Calculated properties

We ran PBE0 on rhombohedral Cr$_2$O$_3$ (space group R$\bar{3}$c) (r2SCAN+U relaxed structure) and found that its theoretical E$_g$ (direct) is 5.36 eV. In the lab, Cr2O3 (corundum, R-3c) shows a smallest direct gap of 3.2 eV (film, 300 K, UV-Vis-IR absorption).

We ran PBEsol on triphylite (LiFePO$_4$) (r2SCAN+U relaxed structure) (remark: on the structure from r²SCAN+U) and found that its clamped-ion dielectric permittivity ε(∞) is 4.27.